{"formula": "GeSi3O8", "sg": "Immm", "case": "(001) surface, 9.1 Å film", "xc": "PBE+D3(BJ)", "remark": "doubtful: it includes the strain energy of another functional's geometry", "γ_surf [J/m2]": 1.62}
{"formula": "Th2SeS5", "sg": "Pm", "case": "sheet, 2 layers", "xc": "HSEsol", "remark": "doubtful", "CBM depth below vacuum [eV]": 4.18}
{"formula": "NaYS2 (sodium yttrium sulfide)", "sg": "R-3m", "case": "(11-20) face, film 4.0 angstroms in thickness", "xc": "r²SCAN", "VBM depth below vacuum [eV]": 5.83}
{"formula": "Au2Ti(110)", "sg": "I4/mmm", "case": "film 9.7 angstroms in thickness", "xc": "GGA-PBEsol", "nearest-neighbor distance averaged over all atoms [angstrom]": 2.745, "separation of the film's two opposite outermost atomic planes [angstrom]": 7.240, "minimum interatomic distance [angstrom]": 2.728}
{"formula": "BrPTi", "sg": "P3m1", "xc": "r2SCAN+D3(BJ)-ATM", "remark": "doubtful", "m_e* [m_0]": 1.15}
{"formula": "α-sodium disulfide(10-10)", "case": "film 4.4 angstroms in thickness", "xc": "optB88-vdW", "remark": "doubtful: it includes the strain energy of another functional's geometry", "γ_surf [J/m2]": 0.55}
{"formula": "Na2NiO2", "sg": "C2/m", "case": "Ga_Ni, substituted fraction x = 1/7", "xc": "r²SCAN", "unit cell dimension a [angstrom]": 5.368, "cell parameter along the b axis [angstrom]": 9.566, "cell length c [angstrom]": 2.866, "⟨d⟩ from the doped site to its 4 NNs [angstrom]": 1.896, "relative change in mean atomic volume [%]": 2.438}
{"formula": "YTe (yttrium monotelluride)", "sg": "P6_3/mmc", "xc": "MACE-MPA-0 (machine-learned potential)", "volume [A^3/atom]": 29.8, "measured": "YTe (Fm-3m): volume = 28.30 Å³/atom (diffraction)"}
{"formula": "HfO6Pb2Ti", "sg": "I4mm", "case": "neutral V_O (next to 1 Hf), 30-atom supercell, elemental reference states", "xc": "SevenNet-0 (machine-learned potential)", "ΔE_f [eV]": 5.04}
{"formula": "GeSi2N4", "sg": "P21/m", "xc": "HSE06@PBE", "calculated electronic band gap [eV]": 5.21}
{"formula": "beta-NaFeO2-type lithium indium diselenide(010)", "case": "film 12.8 angstroms in thickness", "xc": "r2SCAN+rVV10", "CBM depth below vacuum [eV]": 4.18}
{"formula": "orthorhombic magnesium silicon nitride", "case": "S_N (site 1 of 2), substituted fraction x = 1/16", "xc": "GGA-PBEsol", "remark": "doubtful", "energy of substitution [eV]": 3.97}